Calculations on CsLi2O12Si4Ta (C2, #5) with DFT-r2SCAN yield a volume of 12.6 Å3/atom.

Calculations on AlBa3FHNO3 (Pnma, #62) with r2SCAN+rVV10 yield a volume of 16.0 Å3/atom.

With DFT-r2SCAN, we obtain for As2Nb3S2 (P63/mmc, #194) a volume of 18.6 Å3/atom.

Calculations on INbTe (C2/m, #12) with r2SCAN+D4 yield a volume of 29.6 Å3/atom.

Calculations on FeCo2Pt6 (P-31m) with DFT-r2SCAN yield a volume of 14.3 Å3/atom.

Calculations on CsPt2Sn (P63/mmc, #194) with DFT-r2SCAN yield a volume of 30.3 Å3/atom.

Calculations on Cs2Hf2O6Pb (P21, #4) with DFT-r2SCAN yield a volume of 18.9 Å3/atom.

With r2SCAN+rVV10, we obtain for In3K3Rh9Sn8 (Pmm2, #25) a volume of 23.5 Å3/atom.

Calculations on As12Co4Cs (Im-3, #204) with DFT-r2SCAN yield a volume of 17.3 Å3/atom.

With DFT-r2SCAN, we obtain for OsTeZr (F-43m, #216) a volume of 21.1 Å3/atom.

Calculations on Ge8O47TeTi16 (P1, #1) with HSEsol yield a volume of 19.3 Å3/atom.

With DFT-r2SCAN, we obtain for Au2HfAl (Fm-3m) a volume of 17.8 Å3/atom.

Measurements on SiC (R3m) find a volume of 10.35 Å³/atom (diffraction). With DFT-HSE06, we obtain for SiC (carborundum) (Aem2, #39) a volume of 10.7 Å3/atom.

Calculations on B3O6Sn (P2, #3) with DFT-r2SCAN yield a volume of 12.1 Å3/atom.

Calculations on ILaTe (Pnma, #62) with r2SCAN+rVV10 yield a volume of 38.6 Å3/atom.

Calculations on Mg3NiO4Sr4 (P-4m2, #115) with r2SCAN+rVV10 yield a volume of 17.8 Å3/atom.